[r²SCAN+D3(BJ)] CaBe2Ge2(100) slab [P4/nmm], 12.1-Å-thick slab: calculated energy gap = 0.00 eV
[PET-MAD-S 1.6 (machine-learned potential)] orthorhombic magnesium silicon nitride(100) slab, 5.3-Å-thick slab: E_surf = 1.90 J m⁻²
[DFT-LDA] 1T-SnSSe, freestanding sheet, 4 layers thick (remark: doubtful): electron affinity = 6.54 eV
[revPBE] tetragonal hafnium oxide(100) slab, 8.8-Å-thick slab (remark: doubtful: it includes the strain energy of another functional's geometry): E_surf = 1.21 J m⁻²
[r²SCAN+D3(BJ)] HfPtS2Se2 [Pm], neutral Pt-on-Hf antisite, 24-atom cell, from the pure elements: energy of formation = 3.62 eV
[PET-OMat-S (machine-learned potential)] SnGe3Si8 [P3m1], neutral vacancy on the silicon sublattice (V_Si) (site 5 of 8), 36-atom supercell, referenced to the pure elements: energy of formation = 2.72 eV
[MACE-MPA-0 (machine-learned potential)] GaAlB4N6 [P3m1]: E_f = -0.77 eV atom⁻¹
[HSE06 hybrid DFT] ordered In0.5Ga0.5S [P3m1], freestanding sheet, 2 layers thick (remark: doubtful): IP = 6.80 eV
[GGA-PBE] PtAuIn4 [R-3m], (11-20) surface, 9.3 Å film: E_surf = 0.67 J m⁻²
[GFN1-xTB (tight binding)] ordered Ge0.625Si0.375 [R3m], antimony dopant on a silicon site (Sb_Si) (site 1 of 3), 1 in every 12 substituted: calculated occupied-unoccupied gap = 0.000 eV
[PBE0] Al3InGa2P2Sb4 [C2] (remark: doubtful: it includes the strain energy of another functional's geometry): energy relative to the composition-weighted average of In2GaPSb2 and Al2GaPSb2 in their I-4m2 forms = 0.582 meV atom⁻¹
[GGA-PBEsol] AuCd(11-20) slab [P-6m2], 6.1-Å-thick slab: E_surf = 0.79 J m⁻²
[GW (G0W0 from PBE)] Al3Ga3P2As3Sb [Cm]: calculated energy gap = 1.46 eV
[HSE06 hybrid DFT] In6Te3Se2S [Cm], freestanding sheet, 2 layers thick (remark: doubtful): electron affinity = 4.00 eV
[GGA-PBEsol] L12 TiZn3(111) slab, 6.7-Å-thick slab: E_surf = 1.68 J m⁻²
[SevenNet-l3i5 (machine-learned potential)] Pd3Ni4 [R-3m]: E_f = 0.07 eV atom⁻¹
[DFT-LDA] ordered In0.5Al0.5N [P3m1], neutral vacancy on the aluminum sublattice (V_Al), supercell of 36 atoms (remark: doubtful: the moment doesn't fit the electron count, so bands are partly filled on this k-mesh): net spin magnetic moment per cell = 2.875 μ_B, largest atomic spin magnetic moment = 0.552 μ_B
[PW91] ordered Cd0.5Mg0.125Zn0.375Se0.375Te0.625 [Pm]: CBM effective mass = 0.08 m_e
[GGA-PBEsol] BaCr2As2(101) slab [I4/mmm], 3.8-Å-thick slab (remark: not the ground state; doubtful): spin polarisation of the electronic states near the Fermi level = 53.17 %
[PBE+D3(BJ)] Ga12Te9SeS2 [P31m]: density = 5.242 g/cm^3, average nearest-neighbor distance = 2.526 Å, a = 6.901 Å, lattice constant c = 16.35 Å, avg. distance from Se to its 3 NNs = 2.575 Å, avg. distance from S to its 3 NNs = 2.448 Å
[optB88-vdW] L12 TiPt3(111) slab, 13.5-Å-thick slab: WF = 5.43 eV [measured: work function 5.02 eV (single crystal, (111) face, ultraviolet photoelectron spectroscopy)]
[MEAM (force field)] MnFe2Co2(001) slab [C2/m], 13.6-Å-thick slab: E_surf = 2.18 J m⁻²
[GGA-PBEsol] NaGdSSe(11-20) slab [R3m], 4.1-Å-thick slab: E_surf = 0.66 J m⁻²
[GGA-PBEsol] ordered HfTa1.5Nb1.5C4 [Cm] (remark: doubtful: it includes the strain energy of another functional's geometry): E_f = -0.73 eV atom⁻¹
[GGA-PBE] ordered ScTa0.5Nb0.5O4 [P2] (remark: doubtful: it includes the strain energy of another functional's geometry): energy relative to the composition-weighted average of ScNbO4 and ScTaO4 in their P2/c forms = -0.044 meV atom⁻¹
[GGA-PBE] La2Y3LuO9 [Cm], neutral lutetium antisite on the yttrium site (Lu_Y) (site 3 of 3), 30-atom supercell, referenced to the pure elements: energy of formation = 0.20 eV
[GGA-PBEsol] hexagonal iron germanide [P6/mmm]: average volume per atom = 13.9 Å³ per atom [measured: FeGe (P213): volume 12.89 Å³/atom (diffraction)]
[PET-OMat-S+D3(BJ) (machine-learned potential)] BiSb3Se2Te4 [P1], neutral bismuth antisite on the antimony site (Bi_Sb) (site 2 of 3), 30-atom supercell, referenced to the pure elements: energy of formation = -0.25 eV
[GGA-PBEsol] InGa3P3As [P1], neutral Ga vacancy (site 3 of 3), 32-atom cell, from the pure elements: energy of formation = 4.04 eV
[AM05] TiMoP [Pmn21], tungsten dopant on a molybdenum site (W_Mo) (7-fold site), x_W = 25%: density of states N(E) averaged over approximately E_F ± 0.4 eV = 0.557 states/eV per atom
[HSE06@PBE] NaCl-type lithium iodide(001) slab, 11.8-Å-thick slab: IP = 6.61 eV [measured: LiI (Fm-3m): ionisation energy 7.3 eV (photoemission threshold)]
[SevenNet-0 (machine-learned potential)] Ba2FeTaO6 [P4/mmm]: G_Hill = 82.15 GPa, isotropic Young's modulus in the Voigt–Reuss–Hill (VRH) scheme = 206.0 GPa, elastic tensor component C11 = 285.0 GPa, elastic tensor component C12 = 96.61 GPa, elastic tensor component C13 = 89.90 GPa, elastic tensor component C33 = 172.6 GPa